MnP-type CrAs | PBE+U | shear modulus (isotropic average): 41.8 GPa | isotropic modulus of elasticity E: 107 GPa | isotropic Poisson's ratio: 0.286 | C11: 121 GPa | C12: 60.0 GPa | C13: 63.3 GPa
cubic aluminum antimonide AlSb in #216 | BLYP | shear modulus (isotropic average): 29.3 GPa | isotropic modulus of elasticity E: 71.4 GPa | isotropic Poisson's ratio: 0.219 | C11: 70.6 GPa | C12: 28.3 GPa | C13: 28.3 GPa [expt.: shear modulus = 31.9 GPa, Young's modulus = 79.4 GPa (zincblende, isotropic polycrystal average), Poisson's ratio = 0.268 (isotropic average of measured elastic constants), C11 = 88.34 GPa (zinc blende, 296 K, ultrasound), C12 = 44.2 GPa (single crystal, 298 K, adiabatic)]
wurtzite CuH | optB86b-vdW | unit-cell edge length a: 2.843 Å | lattice constant c: 4.564 Å [expt.: a = 2.89, c = 4.61 Å (wurtzite, X-ray and neutron diffraction)]
cotunnite-type ThS2 | vdW-DF2 | computed energy band gap: 1.46 eV
tetragonal lithium gadolinium fluoride LiGdF4 in #88 | LDA (remark: of the electrons alone, at long wavelengths) | real part of the refractive index: 1.59 | birefringence: 0.0488
dhcp La in #194 | revPBE | shear modulus (isotropic average): 14.8 GPa | isotropic modulus of elasticity E: 36.7 GPa | isotropic Poisson's ratio: 0.243 | C11: 44.9 GPa | C12: 16.1 GPa | C13: 10.9 GPa [expt.: shear modulus = 14.3 GPa (α, 298 K), Young's modulus = 38.4 GPa (low reliability), Poisson's ratio = 0.28 (polycrystal, 295 K)]
cubic Ru3Sn7 intermetallic in #229 | vdW-DF2 | unit-cell edge length a: 9.816 Å [expt.: a = 9.351 Å (Ir3Sn7 type (D8f))]
orthorhombic GaSm4SbS9 in #41, structure from r2SCAN relaxation | DD-RSH-CAM (remark: 4f levels left out) | computed minimum vertical gap between the valence and conduction bands: 3.37 eV [expt.: band gap = 2.23 eV (orthorhombic)]
Nb2C in Pnma | vdW-DF2 | unit-cell edge length a: 11.188 Å | b-axis length: 3.154 Å | lattice constant c: 5.060 Å
FeGe(OH)6 in P1 | optB88-vdW | mean atomic volume: 7.7 A^3/atom
trigonal strontium cadmium antimonide SrCd2Sb2 in #164 | HSE06+D3 | computed minimum vertical gap between the valence and conduction bands: 0.80 eV
monoclinic Ga2S3 | rev-vdW-DF2 | unit-cell edge length a: 11.166 Å | b-axis length: 6.425 Å | lattice constant c: 7.077 Å | lattice parameter β: 121.02 ° [expt.: a = 11.121, b = 6.409, c = 7.012 Å (powder, synchrotron X-ray diffraction, on the paper's own axes)]
orthorhombic LaRh intermetallic in #63 | r2SCAN | mean atomic volume: 23.6 A^3/atom
layered perovskite RuSr2O4 | BLYP | longitudinal acoustic velocity (v_L): 6.06 km/s | transverse sound velocity v_t: 3.33 km/s | θ_Debye: 454 K [expt.: Debye temperature = 465 K (300 K, from elastic constants by resonant ultrasound spectroscopy)]
ZnB12O14(OH)10 in P21/c | PBE | unit-cell edge length a: 11.727 Å | b-axis length: 8.690 Å | lattice constant c: 8.792 Å | lattice parameter β: 101.91 °
cubic cobalt phosphide CoP3 in #204 | r2SCAN | unit-cell edge length a: 7.701 Å [expt.: a = 7.707 Å (skutterudite, 298 K)]
monoclinic NaAsS2 in #14 | optB88-vdW | mean atomic volume: 23.2 A^3/atom [expt.: volume = 23.13 Å³/atom (diffraction)]
Heusler InMnNi2 | r2SCANh | local spin moment on Ni: 0.95 Bohr magnetons | local spin moment on Mn: 4.12 Bohr magnetons [expt.: ordered moment = 0.34 μB (for Ni, 15 K, XMCD), ordered moment = 3.7 μB (for Mn, 15 K, XMCD)]
TiBr2 in P-3m1 | RPBE (remark: it relaxed far from the starting structure) | local spin moment on Ti: 1.46 Bohr magnetons
C15 Rh2Gd | r2SCAN | formation enthalpy: -0.74 eV atom⁻¹ [expt.: formation enthalpy = -196.2 kJ/mol, or -0.6778 eV/atom (powder, direct synthesis calorimetry)]
CaZnOS in P63mc | PBE | mean atomic volume: 17.7 A^3/atom
Ba4Cu3Ge20 in Pm-3n | PBE+D3 | formation enthalpy: -0.31 eV atom⁻¹
B20 GaPd | BLYP | longitudinal acoustic velocity (v_L): 3.63 km/s | transverse sound velocity v_t: 1.92 km/s | θ_Debye: 250 K
B3 BeSe | r2SCANh | formation enthalpy: -0.97 eV atom⁻¹
C15 Co2Zr in #227 | RPBE | unit-cell edge length a: 6.972 Å [expt.: a = 6.94 Å (MgCu2 type)]
perovskite MnEuO3 | LDA | total magnetic moment per atom: 0.72 μB/atom
hcp Tb | BEEF-vdW | C33: 84.1 GPa | C44: 22.7 GPa | C66: 23.7 GPa [expt.: C33 = 72.25 GPa (single crystal, 295 K, ultrasonic pulse superposition), C44 = 21.4 GPa (α, hcp, single crystal, 300 K, adiabatic)]
cubic LaIr2 intermetallic in #227 | rev-vdW-DF2 | mean atomic volume: 19.0 A^3/atom [expt.: volume = 18.92 Å³/atom (diffraction)]
Ni3Sn-type LaAl3 in P63/mmc | r2SCAN | mean atomic volume: 22.4 A^3/atom
orthorhombic Cs2SO4 | HSEsol | unit-cell edge length a: 8.199 Å | b-axis length: 6.188 Å | lattice constant c: 10.861 Å [expt.: a = 8.218, b = 6.244, c = 10.916 Å (diffraction, on the paper's own axes)]
tetragonal Nb5Ga3 intermetallic in #140, structure from r2SCAN relaxation | RPA | formation enthalpy: -0.41 eV atom⁻¹ [expt.: formation enthalpy = -212 kJ/mol, or -0.275 eV per atom (give or take 0.018, by direct synthesis calorimetry)]
CdI2-type TiTe2 | HSEsol | computed energy band gap: 0.00 eV [expt.: band gap = 0 eV (metallic, no gap)]